Calculated properties

Q: What does PBE give for trigonal sodium gold oxide NaAu3O2 (P-3m1)?
A: The min. optical phonon freq. at Γ (imag. as negative) is -70.88 cm-1, the mean electronic dielectric constant ε∞ is 5.663 and the directionally averaged long-wavelength refractive index is 2.380.

Q: What does LDA give for trigonal platinum disulphide (PtS2) (P-3m1) (+1.6% uniaxial strain along [1-100])?
A: The min. optical phonon freq. at Γ (imag. as negative) is 287.9 cm-1.

Task: estimate the SevenNet-l3i5 (machine-learned potential) result for tetragonal ordered In0.5Al0.5P0.5Sb0.5 (P-4m2) (-1% uniaxial strain along [100]).
Answer: min. optical phonon freq. at Γ (imag. as negative) 50.80 cm-1

As measured, LuPd3 (Pm-3m) has a volume of 16.43 Å³/atom (diffraction).
Task: estimate the r2SCAN result for AuCu3-type LuPd3.
Answer: volume 16.7 Å^3/atom

As measured, ZnSe (zincblende, F-43m) at ambient pressure has a hole mass of 0.6 m_e.
Task: estimate the r2SCAN result for wurtzite ZnSe (P63mc) (at 2 GPa).
Answer: directional harmonic mean hole mass ⟨1/mh*⟩⁻¹ 0.347 m0

Task: estimate the PBEsol result for monoclinic ordered Sn0.5Si0.5O2 (P21).
Answer: formation energy -2.14 eV atom⁻¹

Task: estimate the WC result for tetragonal lanthanum cobalt aluminum oxide La2CoAlO6 (P4/mmm).
Answer: N(E) within ~0.2 eV of EF 0.350 states/eV per atom and DOS spin polarization near EF -73.08 %

When BiFeO3 (R3c) at ambient pressure is measured, the volume is 12.46 Å³/atom (298 K, diffraction).
Task: estimate the PBE result for R-phase bismuth iron oxide (at 3 GPa).
Answer: volume 12.4 Å^3/atom

Q: What does r2SCAN give for monoclinic TiTaGe2Si2 (C2) (remark: doubtful: it includes the strain energy of another functional's geometry)?
A: The formation energy is -0.35 eV atom⁻¹.

Task: estimate the PBEsol result for tetragonal TiTaNbCo9 intermetallic (P4mm) (+3% biaxial strain in the (110) plane, other dimensions held).
Answer: N(E) within ~0.4 eV of EF 1.265 states/eV per atom, strain energy Es 35.59 meV/atom and direction-averaged in-plane stress σip (positive for tension) 15.93 GPa

Task: estimate the PBE result for orthorhombic Ta3Al5 intermetallic (Pmmm) (+2% biaxial strain in the (001) plane, other dimensions held).
Answer: N(E) within ~0.2 eV of EF 0.546 states/eV per atom, strain energy Es 12.04 meV/atom and direction-averaged in-plane stress σip (positive for tension) 5.685 GPa

Task: estimate the PBE result for normal spinel magnesium indate.
Answer: theoretical bandgap 2.05 eV

Task: estimate the PBE result for monoclinic hafnium titanium nitride HfTi2N3 (C2/m).
Answer: theoretical bandgap 0.00 eV

Task: estimate the PBE result for tetragonal lutetium manganese arsenide LuMn4As2 (P42/mnm).
Answer: volume 14.3 Å^3/atom

Q: What does PBEsol give for stannite-type Cu2ZnGeTe4?
A: The volume is 26.6 Å^3/atom.

Q: What does MACE-MPA-0 (machine-learned potential) give for hexagonal ordered Si0.5Ge0.5 (P-6m2)?
A: The C44 is 40.81 GPa.

Q: What does r2SCAN give for HfTiVN3 (P3m1) (at 4 GPa)?
A: The ΔV/V0 is -1.385 %.

Q: What does LDA give for hexagonal WPF (P-6m2) (remark: doubtful: it includes the strain energy of another functional's geometry)?
A: The formation energy is -0.53 eV atom⁻¹.

Task: estimate the GFN1-xTB (tight binding) result for trigonal C5Si (P-3m1).
Answer: bulk modulus 361 GPa

Q: What does PBE give for monoclinic nickel cobalt sulphide (NiCo2S4) (C2/m)?
A: The N(E) within ~0.2 eV of EF is 0.600 states/eV per atom.

In the lab, WS2 (hexagonal, P63/mmc) shows a density of 7.5 g/cm³ (298 K).
Q: What does PBE+D3(BJ) give for trigonal tungsten(IV) sulfide (WS2) (P-3m1)?
A: The calculated density is 7.943 g/cm^3, the mean nearest-neighbour (NN) spacing is 2.420 Å, the unit-cell parameter a is 3.188 Å, the lattice parameter c is 5.890 Å and the mean bond length between the W site and its 6 nearest neighbours is 2.420 Å.

Task: estimate the PBE result for cubic trigermanium tetranitride (Ge3N4) (I-43d) (remark: doubtful: it includes the strain energy of another functional's geometry).
Answer: total-energy difference E − E_P63/m 62.56 meV/atom

Task: estimate the PBE result for hexagonal calcium silver germanide CaAgGe (P-62m).
Answer: volume 21.9 Å^3/atom

Task: estimate the GLLB-SC result for Cd3ZnTe2Se2 (Cmm2).
Answer: directional harmonic mean hole mass ⟨1/mh*⟩⁻¹ 0.228 m0